DFT results

- orthorhombic AlTiO3 (Pnma): SCAN net magnetic moment 0.20 μB per atom
- Ca$_4$Co$_3$Ir$_3$Pb$_2$ intermetallic (R$\bar{3}$m), +3% equibiaxial strain in (0001): vdW-DF net magnetic moment 0.31 μB per atom
- V3Se4Te2 (P3m1), spins alternating (11-20) planes: r2SCAN+D3(BJ) net magnetic moment 0.00 μB per atom
- Zr$_2$Pr$_2$O$_5$S$_2$ (I4/mmm), +3% equibiaxial strain in (001): HSE net magnetic moment 0.36 μB per atom
- FeNi$_2$Ga intermetallic (P4/mmm), P = 7.5 GPa: mTASK net magnetic moment 0.94 μB per atom [experimental value: FeNi2Ga (orthorhombic martensite) at ambient pressure: saturation moment per atom 0.792 μB (5 K)]
- barium iron lead oxide (Ba$_2$FePbO$_6$) (Fm$\bar{3}$m): TM (remark: not the ground state) net magnetic moment 0.34 μB per atom
- BaNiTe2O8 (R-3): PBE0 net magnetic moment 0.17 μB per atom
- R-phase FeBiO$_3$, applied [0001]–[11$\bar{2}$0] shear of +1.8%: r2SCAN+rVV10 net magnetic moment 0.00 μB per atom [experimental value: FeBiO3 (perovskite): saturation moment per atom 0.01 μB (in a saturating field, 5 K, weak ferromagnetism of canted antiferromagnet, epitaxial film, SQUID magnetometry)]
- PuMg$_2$ intermetallic (Fd$\bar{3}$m): LDA (VWN) net magnetic moment 2.02 μB per atom
- Co$_2$Au$_2$TeO$_6$ (C2/m), +4.5% equibiaxial strain in (010): MS2 net magnetic moment 0.55 μB per atom
- L21 Co$_2$FeGe: GGA-PBEsol net magnetic moment 1.34 μB per atom [experimental value: saturation moment per atom 1.385 μB (full-Heusler)]
- Mn$_3$Co$_2$PtRu$_2$ intermetallic (Fmm2): GGA-PBEsol (remark: not the ground state) net magnetic moment 0.00 μB per atom
- FeCaSrBaSe$_6$ (P4$_2$/mmc): GGA-PBEsol net magnetic moment 0.26 μB per atom
- NiB2SiO6 (R-3): DD-r2SCANH net magnetic moment 0.20 μB per atom
- Mn$_3$NbZn$_8$ intermetallic (P3m1), P = 10 GPa: SOGGA net magnetic moment 0.59 μB per atom
- α-O (C2/m), uniaxial strain ∥ [010]: +2%: rev-vdW-DF2 (remark: doubtful: a reported test of magnetic order or of stability may not show what is said of it) net magnetic moment 1.00 μB per atom